Computed values

At the DFT-PBE level, monoclinic VW2Ge3Si3 [Cm, monoclinic] (-3% biaxial strain in the (001) plane) shows a calculated electronic band gap of 0.00 eV.

At the DFT-PBE level, monoclinic ordered Ge0.25Si0.75O2 [C2, monoclinic] (on the lattice of SnSi3O8) shows a calculated electronic band gap of 4.82 eV.

At the DFT-HSE06 level, YbMg2Sb2 [P-3m1] (+1.5% biaxial strain in the (0001) plane, other dimensions held) (remark: 4f levels left out) shows a calculated electronic band gap of 1.08 eV.

According to AM05, SrCaHf2O6 [Fm-3m] (on the lattice of SrCaTi2O6) has a calculated electronic band gap of 3.74 eV.

At the HSE06@PBE level, beta-silver bismuth selenide (+3% uniaxial strain along [0001], other dimensions held) shows a calculated electronic band gap of 0.86 eV. In experiments on unstrained AgBiSe2 (P-3m1), the band gap is 0.6 eV (at an unstated temperature).

According to DFT (LDA), orthorhombic ZrSi3C2Ge2 [Cmm2, orthorhombic] (at 5 GPa) has a calculated electronic band gap of 0.00 eV.

According to HSE06@PBE, orthorhombic CsPbSnI5 [Fmmm, orthorhombic] has a calculated electronic band gap of 2.40 eV.

According to DFT-PBE, D022 niobium trialuminide (+2.25% biaxial strain in the (001) plane, other dimensions held) has a calculated electronic band gap of 0.00 eV. Experiment gives unstrained NbAl3 (tI8 (Al3Ti type), I4/mmm) a band gap of 0 eV (a metal, no gap).

According to DFT-HSE06, SrSbSe2F [P4/nmm] (+2.4% biaxial strain in the (001) plane) (remark: doubtful: the step to a band edge, which was taken from another method's bands, may not hold here) has a calculated electronic band gap of 0.18 eV.

According to LDA (VWN), orthorhombic ordered PbS0.5Se0.5 [Pmmn, orthorhombic] has a calculated electronic band gap of 0.33 eV. In the lab, PbS0.5Se0.5 (alloy, Fm-3m) shows a band gap of 0.33 eV (300 K).

At the DFT-HSE06 level, tetragonal BaPbZr2O6 [I4mm, tetragonal] shows a calculated electronic band gap of 4.73 eV.

According to SCAN, rhombohedral Cd2PCl [R3m, rhombohedral] (+2.4% biaxial strain in the (0001) plane, other dimensions held) has a calculated electronic band gap of 0.00 eV.

According to GLLB-SC, monoclinic PbGeO2 [Cm, monoclinic] has a calculated electronic band gap of 2.71 eV.

According to DFT-PBE, half-Heusler yttrium platinum antimonide (remark: doubtful: the gap is so narrow that the bands may be crossed or inverted) has a calculated electronic band gap of 0.09 eV. As measured, it has a band gap of 0.16 eV (high-temperature resistivity).

According to PBE+D4, hexagonal Ga2NP [P-6m2, hexagonal] has a calculated electronic band gap of 0.00 eV.

At the TPSS level, InCu3O2 [R-3m] shows a calculated electronic band gap of 0.00 eV.